Calculated properties

According to r2SCAN meta-GGA, orthorhombic dibismuth triselenide in Pnma has a computed smallest direct gap of 1.236 eV. When Bi2Se3 (R-3m) is measured, the band gap is 0.29 eV.
According to r²SCAN+rVV10, a 2D sheet of BiSbTe3 in R3m (1 layer) has a computed smallest direct gap of 1.177 eV.
According to revTPSS, Al2PAs in R3m has a computed smallest direct gap of 2.228 eV.
According to HSE06 hybrid DFT, the (001) surface of IrSi in P213 (4.7 Å film) (remark: doubtful: the step to a band edge, which was taken from another method's bands, may not hold here) has a computed smallest direct gap of 0.677 eV.
At the PBEsol+D3 level, a 2D sheet of Bi2Sb2Se3Te3 in C2/m (1 layer) shows a computed smallest direct gap of 1.022 eV.
According to HSEsol, a 2D sheet of SnSSe in P3m1 (1 layer) has a computed smallest direct gap of 2.082 eV.
At the HSE06@PBE level, the (0 1 0) monoclinic zirconium(IV) oxide surface (5.2 Å film) shows a computed smallest direct gap of 3.692 eV. In the lab, bulk ZrO2 (monoclinic, P21/c) shows a smallest direct gap of 5.3 eV (electron energy loss spectroscopy).
According to DFT-LDA, a 2D sheet of Si2CO2 in I-4m2 (3 layers) has a computed smallest direct gap of 2.708 eV.
At the PBEsol+D3(BJ) level, the (11-20) sodium bismuth tetrafluoride surface in R-3m (8.2 Å film) shows a computed smallest direct gap of 4.005 eV.
At the DFT-LDA level, AlBAs2 in R3m shows a computed smallest direct gap of 0.466 eV.
At the rev-vdW-DF2 level, Cd2ZnTe3 in P3m1 shows a computed smallest direct gap of 0.438 eV.
According to PBE0@PBE, the (11-20) surface of Mg3SSeTe in P3m1 (8.6 Å film) has a computed smallest direct gap of 3.771 eV.